Simulation summary

[HSE06 hybrid DFT] Ba3Zn2Sn4 (space group C2/m), +1% biaxial strain in the (001) plane: mean atomic volume = 33 Å³/atom
[MACE-MPA-0 (machine-learned potential)] Al1 Cu1 O8 W2 (space group P-3m1): mean atomic volume = 14 Å³/atom
[r2SCAN meta-GGA] Ca4 Ir2 N4 Pt1 Ti1 (space group Fmmm): theoretical band gap = 0.0 eV
[rev-vdW-DF2] orthorhombic SiSe2, (001) plane strained biaxially by -3%: mean atomic volume = 26 Å³/atom [measured: unstrained SiSe2 (Ibam): volume 28.25 Å³/atom (diffraction)]
[mBEEF] Bi1 Cd1 S1 Se1 (space group R3m): mean atomic volume = 25 Å³/atom
[r2SCAN meta-GGA] Mn1 Na2 Sn1 Te4 (space group P-4) (remark: doubtful: it relaxed to a cell whose proportions differ from the given one's by over 8%): E_f = -0.7 eV/atom
[r2SCAN meta-GGA] BeCuGaSe3 (space group Cc), -1% biaxial strain in the (001) plane: E(ε) − E(0) = 2.085 meV per atom, average in-plane stress (tensile positive) = -1.623 GPa
[PET-OMat-S (machine-learned potential)] Co2 Ga1 Hf2 In1 Ir2 (space group P-4m2), (001) plane strained biaxially by -2%: mean atomic volume = 16 Å³/atom
[r2SCAN meta-GGA] Al1 Ge1 Pt5 (space group P4/mmm), keeping the Pt5InGe lattice: density of states within about 0.2 eV of the Fermi energy = 0.457 states/eV per atom, VRH shear modulus G = 65.08 GPa, Young's modulus (Voigt–Reuss–Hill average) = 172.9 GPa, c11 = 232.8 GPa, c12 = 155.4 GPa, c13 = 125.1 GPa
[r2SCAN+SOC] Au1 Ga2 Pd1 (space group P4/mmm): E_f = -0.3 eV/atom
[DFT-LDA] Cd2 S2 Se1 Te1 Zn2 (space group Amm2): electron band mass = 0.09 m0
[PET-OMat-S (machine-learned potential)] ordered Mg0.25Hg0.75Te (space group P-4m2): VRH shear modulus G = 13.85 GPa, Young's modulus (Voigt–Reuss–Hill average) = 36.43 GPa, c11 = 56.47 GPa, c12 = 15.47 GPa, c13 = 27.12 GPa, c33 = 42.84 GPa
[HSE06 hybrid DFT] Ba2 Bi1 In1 O6 (space group P4/mmm), P4/mmm ordered phase, 67% dissimilar pairs (remark: doubtful: it includes the strain energy of another functional's geometry): E − E(Fm-3m ordering) = 16.18 meV per atom
[SevenNet-0 (machine-learned potential)] C2 Hf1 N2 Ta1 Zr2 (space group C2/m) (remark: without LO-TO splitting): maximum zone-center phonon frequency (no LO-TO splitting) = 600 cm-1
[OFR2] C2 Y3 (space group R-3m): E_f = -0.5 eV/atom
[SOGGA11-X] Au1 Cs1 O8 S2 (space group P-1): theoretical minimum direct band gap = 6.008 eV
[r2SCAN meta-GGA] Pb4Hf3O10 (space group I4/mmm): hole effective mass (harmonic mean over directions) = 0.634 m0
[DFT (PBEsol)] Ag2POF5 (space group Imm2): average ε_∞ = 2.422, long-wavelength index of refraction (isotropic average) = 1.556
[Stillinger-Weber (force field)] CdZn7S6Se2 (space group P3m1): bulk modulus B_0 = 81 GPa
[DFT (PBEsol)] B8P6SbAs (space group Amm2): hole effective mass (harmonic mean over directions) = 0.277 m0
[HSE12] Ni1 Ta7 (space group I4/mmm): density of states within about 0.2 eV of the Fermi energy = 0.538 states/eV per atom
[PET-MAD-S 1.6 (machine-learned potential)] ordered Ta0.5Nb0.5P (space group P3m1): mean atomic volume = 19 Å³/atom
[SCAN0] Ba2 Hf1 O1 S3 (space group Immm), +1% equibiaxial strain in (001), other strain components zero: theoretical band gap = 3.6 eV
[r2SCAN meta-GGA] RuCo4Al5 (space group Cmmm), -1.6% biaxial strain in the (001) plane: a = 3.966 Å, cell parameter along the b axis = 19.82 Å, cell length c = 2.917 Å, density ρ = 6.832 g/cm³, mean nearest-neighbor separation = 2.430 Å, min. Ru–1NN distance = 2.461 Å
[PET-OMat-S (machine-learned potential)] Ag2 Cu4 Pt3 Sn3 (space group P3m1) (remark: without LO-TO splitting): maximum zone-center phonon frequency (no LO-TO splitting) = 194 cm-1
[TASK] Ba2 Mn1 S6 U1 (space group Fm-3m), +0.5% uniaxial strain parallel to [110] (remark: doubtful: the run may have ended in a false, metastable or unconverged electronic or spin state): theoretical band gap = 0.5 eV
[DD-r2SCANH] C7H5IO2 (space group P21): theoretical band gap = 4.1 eV
[DFT (PBEsol)] Gd1 Nd1 O2 (space group R-3m): mean atomic volume = 15 Å³/atom
[rev-vdW-DF2] Br2 Yb1 (space group P-3m1): electron band mass = 0.31 m0
[AM05] Ga5 Hf3 (space group Pmmm): density of states within about 0.2 eV of the Fermi energy = 0.478 states/eV per atom
[r2SCAN+D3(BJ)] SrSb2O4 (space group R-3m) (remark: doubtful: the cell is unstable against strain in DFT): c11 = 104.2 GPa, c12 = 104.3 GPa, c13 = 16.41 GPa, c33 = 48.58 GPa, c44 = -6.27 GPa
[PBEsol+SOC] Al1 Ge1 Mn2 (space group P4/mmm): density of states within about 0.2 eV of the Fermi energy = 1.047 states/eV per atom, maximum site-projected spin moment = 1.298 μB, maximum absolute local orbital moment = 0.028 μB